Computed values

We ran hybrid DFT (HSE06) on RuO2 (C2/m) and found that its volume is 11.0 A^3/atom. Experiment gives RuO2 (P42/mnm) a volume of 10.46 Å³/atom (diffraction).

When C₂₄H₅₆BiI₉N₄ (P-1) (under uniaxial strain of -1.5% in the [010] direction) is calculated with hybrid DFT (HSE06) (remark: doubtful: the cell may not be fully relaxed), the volume is 13.7 A^3/atom. When unstrained C24H56BiI9N4 (P-1) is measured, the volume is 12.49 Å³/atom (290 K, diffraction).